compound, symmetry, case, functional, remark, highest zone-center phonon frequency [cm⁻¹], experimental value
argutite (GeO2), -, pressure: 5 GPa, PET-OMat-S (machine-learned potential), without LO-TO splitting, 810, "GeO2 (rutile-type, P42/mnm) at ambient pressure: highest zone-centre phonon = 873 cm⁻¹ (300 K, micro-Raman spectroscopy)"
trigonal HfMoCN, P3m1, -, SevenNet-l3i5 (machine-learned potential), without LO-TO splitting, 758, -
chalcopyrite CdGeAs2, I-42d, -, r²SCAN, without LO-TO splitting, 262, highest zone-centre phonon = 273.7 cm⁻¹ (room-temperature micro-Raman)
orthorhombic TiMo2NbO8, Cmm2, -, PET-OMat-S (machine-learned potential), doubtful: it relaxed to a cell whose proportions differ from the given one's by over 8%; without LO-TO splitting, 760, -
rhombohedral B6Sb, R-3m, -, PET-MAD-S 1.6+D3(BJ) (machine-learned potential), without LO-TO splitting, 1008, -
BiSbTe3, -, 2D sheet, PBEsol, without LO-TO splitting, 171, -
Ruddlesden-Popper Sr2SnO4, I4/mmm, -, PET-OMAD-S (machine-learned potential), without LO-TO splitting, 698, -
Fe3NiSb4, P2/m, -, SevenNet-l3i5 (machine-learned potential), without LO-TO splitting, 233, -